Calculated properties

We ran TM on a V_{In}⁰ center in a sheet of InSb₂Se (36 atoms/cell) (remark: doubtful) and found that its work function φ is 5.22 eV.
We ran MS-PBEl on an Al₅Cu₂CoRu(0 1 0) slab (Imm2, orthorhombic) (slab thickness = 12.3 Å) (remark: doubtful) and found that its work function φ is 4.24 eV.
We ran BEEF-vdW on a (101) thin film of NiPtTa₄ (t ≈ 8 Å, outermost Ni atoms replaced with Pd) and found that its work function φ is 4.68 eV.
We ran PBEsol on a (11-20) film of Ba2PdGe (about 9 Å thick (on the ordered crystal's own axes)) and found that its work function φ is 2.69 eV.
When a Sn₃Cu₂Au(10-10) slab (P-3m1, trigonal) (slab thickness = 10.9 Å) is calculated with HSE06, the work function φ is 4.41 eV.
We ran HISS on the (1 0 0) surface of IrB (iridium monoboride) (P4/nmm, tetragonal) (slab thickness = 8.5 Å) and found that its work function φ is 5.28 eV.
We ran TM on a (100) thin film of CuIr₂Nb (~8 Å thick ({110} of the parent tetragonal lattice), outermost Cu replaced by Pd) and found that its work function φ is 4.82 eV.
We ran optB88-vdW on the (110) surface of Pd2Au2Ag3 (C2/m) (3.7 Å film) and found that its work function φ is 5.03 eV.
We ran BEEF-vdW on a 2D slab of 1T-palladium diselenide (layer count 4) and found that its work function φ is 5.44 eV. In the lab, PdSe2 (puckered pentagonal layered, Pbca) shows a work function of 4.88 eV (film, 20 layers, Kelvin probe force microscopy).
When the (110) surface of Co2NiCu2 (I4mm) (5.2 Å film) is calculated with vdW-DF-cx, the work function φ is 4.53 eV.
When a ZnRh₂Ge(1 1 0) slab (P4/mmm, tetragonal) (slab thickness = 6.4 Å) is calculated with HSE06, the work function φ is 4.62 eV.
When an AlRu₄Ti₃(1 0 0) slab (I4/mmm, tetragonal) (slab thickness = 10.7 Å) is calculated with r2SCAN+D3(BJ)-ATM, the work function φ is 4.56 eV.